Computed values

formula  space group  system  method  volume [Å³ per atom]  expt.
WTaIrPt  Pmm2  at 12 GPa  PBEsol  14.7  -
InGa2Al2Sb5  Imm2  at 2 GPa  PBEsol  29.0  -
W2GeSi3  Pm  +3% uniaxial strain along [001]  PBEsol  14.0  -
MoCu2Al  F-43m  -  SevenNet-0 (machine-learned potential)  13.5  -
Ni₃Fe  P-6m2  -  MACE-MPA-0 (machine-learned potential)  11.2  Ni3Fe (Pm-3m): volume 11.14 Å³/atom (diffraction)
BaCrSb2  I4/mmm  at 6 GPa  PBEsol  25.9  -
TiW₄Ru₅  P4/mmm  under biaxial strain of +0.8% in the (001) plane  PET-MAD-S 1.6 (machine-learned potential)  14.8  -
TiCo₆Si₂Ge₄  P-6m2  -  optB88-vdW  12.7  -